Calculated properties

Cu3SbSe3 [Pnma, No. 62]; r²SCAN; formation energy -0.18 eV per atom [expt.: formation enthalpy -164 kJ/mol (powder, 298 K, EMF)]
Bi2InS4Cl [C2/m, No. 12]; r2SCAN+rVV10; formation energy -0.72 eV per atom
chalcopyrite CuGaTe2, temperature: 300, doping: 20; r2SCAN with spin-orbit coupling; transport effective mass of electrons for n = 10²⁰ cm⁻³ at 300 K 0.27 m_e; peak thermoelectric power factor (PF) for electrons at 300 K with a constant relaxation time of 10 fs 6.8 μW/(cm K²); doping-optimised n-type power factor along the most favourable axis at 300 K for a 10 fs scattering time 7.6 μW/(cm K²); p-type conductivity mass at 300 K and a doping level of 10²⁰ cm⁻³ 0.48 m_e; maximum p-type power factor at 300 K (τ = 10 fs) 5.0 μW/(cm K²); doping-optimized p-type power factor along the most favorable axis at 300 K for a 10 fs scattering time 5.0 μW/(cm K²)
KCu2S3 [P2_1/c, No. 14]; HSEsol; formation energy -0.52 eV per atom
Sr2SiTe2Se2 [P21/m]; r²SCAN; theoretical density 4.72 g/cm3; energy relative to the most stable decomposition products 2 meV atom⁻¹; cohesive energy of the solid 3.96 eV per atom
Na2UTe2O10 [C2/m, No. 12]; HSE06; theoretical band-gap energy 3.97 eV
La8Si5ON14 [P-1]; r²SCAN; G 69 GPa; modulus of elasticity 178 GPa
YMoO3 [Pnma, No. 62]; r2SCAN+U+rVV10; hole effective mass in the lightest direction 3.29 m_e; hole effective mass in the heaviest direction 5.14 m_e; energy separation between the VBM and the opposite-spin valence band edge 0.00 eV; VB1–VB2 splitting at the VBM 0.15 eV
LiNi5Si3 [P6_3/mcm, No. 193], (11-22) facet, spin polarization neglected; r²SCAN; electron work function 4.24 eV
Fe6SiB2 [Immm, No. 71], (1 0 0) facet; r²SCAN; electron work function 3.92 eV
Bi2OS2 [P4/nmm, No. 129], Mg interstitial; the study of a defect (r2SCAN+rVV10, against HSE06's band edges, with one trapped carrier's self-interaction removed); defect formation energy (DFE) with E_F at the center of the band gap, under defect-favoring growth conditions 1.21 eV; midgap interstitial formation energy E_form relative to the elemental phase -2.41 eV
Hf3SnC [Cmcm, No. 63], (0 2 1) facet; GGA-PBEsol; surface formation energy 2.09 J/m^2
BiThTe [P4/nmm, No. 129]; r2SCAN+rVV10; theoretical density 10.13 g/cm3; energy relative to the most stable decomposition products -32 meV atom⁻¹; cohesive energy of the solid 4.89 eV per atom; DOS at the Fermi level 0.48 per eV per atom
Cu2MgSiTe3S [Cm, No. 8], (0 1 0) facet; r²SCAN; adsorption energy of intact H2 (r²SCAN) -0.13 eV
orthorhombic LaFeO3 [Pnma, No. 62], (1 0 0) facet; r²SCAN; surface formation energy 1.14 J/m^2
WB4 [P6_3/mmc, No. 194], (20-21) facet; r2SCAN+rVV10; electron work function 5.32 eV
Y3AgGa3 [C2/m]; r²SCAN; bulk modulus 76 GPa
Ba3CuGa2 [C2/c, No. 15]; r²SCAN; cell volume per atom 33.3 Å3/atom
AlTaO4 [C2/m, No. 12]; r²SCAN; cell volume per atom 11.8 Å3/atom [expt.: volume 11.73 Å³/atom (diffraction)]
AlOF [Pnma, No. 62], (1 1 0) facet; r²SCAN; surface formation energy 1.28 J/m^2
Hf2In4Ga [P4/mbm, No. 127]; r²SCAN; cell volume per atom 22.2 Å3/atom
Na2VO3 [Pnma]; r²SCAN; cell volume per atom 12.1 Å3/atom
Hf4TaN4 [I4/m, No. 87], (1 0 0) facet; LDA; electron work function 3.39 eV
Na4WO5 [P-1, No. 2]; r2SCAN+rVV10; elongation of the Wulff shape 1.4; flatness of the equilibrium crystal habit 1.167; percentage area of the main crystallographic form in the equilibrium habit 20 %; area-weighted mean surface energy from the Wulff construction 0.89 J/m^2; formation energy of a 5 nm nanoparticle -2.121 eV per atom; particle sphericity from the Wulff construction 0.90